Calculated properties

DFT-PBE run on ordered Bi₂S₂.₅Te₀.₅ (C2/m, #12) finished: computed band-gap energy = 0.63 eV
r2SCAN+D3(BJ) run on BaCdPF (P4/nmm), (100) surface, 13.1 Å film finished: computed band-gap energy = 1.39 eV
PBE+D3 run on InAlS₃ (Cm, #8), 2D sheet, 3L finished: computed band-gap energy = 1.05 eV
LDA (VWN) run on Sb₂S₃ (R3̄m, #166), 2D sheet, 3L finished: computed band-gap energy = 0.31 eV [lab value: bulk Sb2S3 (orthorhombic stibnite, Pnma): band gap 1.7 eV (single crystal, optical absorption)]
PW91 run on low-temperature Ni₃Sn₂, (0 0 1) face, film thickness 8.2 Å finished: computed band-gap energy = 0.00 eV
HSE06@PBE run on 1T-HfS₂ finished: computed band-gap energy = 1.73 eV [lab value: band gap 1.96 eV (n-type)]
HSE06@PBE run on Al₅GaP₂As₃Sb (Cm, #8) finished: computed band-gap energy = 1.58 eV
DFT-PBEsol run on ordered In₀.₂Ga₀.₄Al₀.₄Sb (R3m, #160), (112̄0) face, film thickness 4.4 Å finished: computed band-gap energy = 1.16 eV
DFT-PBE run on TaW (Cmmm, #65), (0 1 0) face, film thickness 18.5 Å finished: computed band-gap energy = 0.00 eV
HSE06@PBE run on PbHgS₂ (R3m, #160) finished: computed band-gap energy = 1.56 eV
HSE03 run on ordered W₀.₅Mo₀.₅Se₂, 2D sheet finished: computed band-gap energy = 1.88 eV
DFT-HSE06 run on ordered HgSe₀.₅Te₀.₅ (P3m1, #156), (112̄0) face, film thickness 8.9 Å finished: computed band-gap energy = 1.43 eV
DFT-PBEsol run on B20 RuSi finished: computed band-gap energy = 0.22 eV [lab value: band gap 0.31 eV (activated resistivity)]
HSEsol run on Ge₄H, 2D sheet, outermost H replaced by Br finished: computed band-gap energy = 0.85 eV
DFT-PBEsol run on Sr2GaSbO6 (I4/m) finished: computed band-gap energy = 1.63 eV [lab value: band gap 3.83 eV (B-site ordered tetragonal double perovskite, powder, 300 K, diffuse reflectance)]
PBE0@PBE run on In₃Ga₃Se₅Te (Cm, #8) finished: computed band-gap energy = 1.83 eV
revPBE+D3(BJ) run on ordered BiSbSe₁.₅S₁.₅ (Pm, #6) finished: computed band-gap energy = 0.29 eV
PBEsol+D3(BJ) run on MgZnSSe (P3m1), (11-20) surface, 4.1 Å film finished: computed band-gap energy = 3.18 eV
HSE06@PBE run on Bi₂InSbTe₃Se₃ (Cm, #8) finished: computed band-gap energy = 0.41 eV
optB88-vdW run on Ca₂CuO₃ (Immm, #71) finished: computed band-gap energy = 0.00 eV [lab value: band gap 1.7 eV (electron spectroscopy)]
DFT-HSE06 run on LaSc₄AlN₆ (C2/m, #12) finished: computed band-gap energy = 1.34 eV
PBEsol+D3 run on CsLuS₂ (P6₃/mmc, #194), (112̄0) face, film thickness 3.9 Å finished: computed band-gap energy = 2.92 eV
B3PW91 run on zinc-blende AlAs (F-43m) finished: computed band-gap energy = 2.80 eV [lab value: band gap 2.16 eV (298 K)]
DFT-PBEsol run on Ba₃Cd₂Sb₄ (C2/m, #12), (0 1 0) face, film thickness 9.9 Å finished: computed band-gap energy = 0.00 eV
HSE03 run on B4 MgO, (101̄0) face, film thickness 8.6 Å finished: computed band-gap energy = 4.07 eV [lab value: bulk MgO (Fm-3m): band gap 7.8 eV]
DFT (LDA) run on NaCl-type SnSe, (0 0 1) face, film thickness 6.0 Å finished: computed band-gap energy = 0.84 eV [lab value: bulk SnSe (orthorhombic distorted rocksalt): band gap 0.9 eV]
DFT (LDA) run on lacunar spinel Mo₄GaSe₈, (0 0 1) face, film thickness 15.2 Å finished: computed band-gap energy = 0.00 eV
B3LYP run on ordered Sn₀.₅Ge₀.₂₅Si₀.₂₅O₂ (C2/m, #12) finished: computed band-gap energy = 4.03 eV
DFT-r2SCAN run on Y3InP3N (P4/mmm) finished: computed band-gap energy = 0.00 eV
DFT-PBE run on Zr₂GaBi (Amm2, #38), (0 1 0) face, film thickness 7.8 Å finished: computed band-gap energy = 0.00 eV
HSE06@PBE run on GaTe (R3m, #160), 2D sheet, 3L finished: computed band-gap energy = 1.03 eV [lab value: GaTe (C2/m): band gap 1.67 eV (nanostructure, 4 layers, room-temperature photoluminescence peak)]
HSE06@PBE run on Sr₂CN₂Cl₂ (C2/m, #12), (1 0 0) face, film thickness 4.8 Å finished: computed band-gap energy = 4.60 eV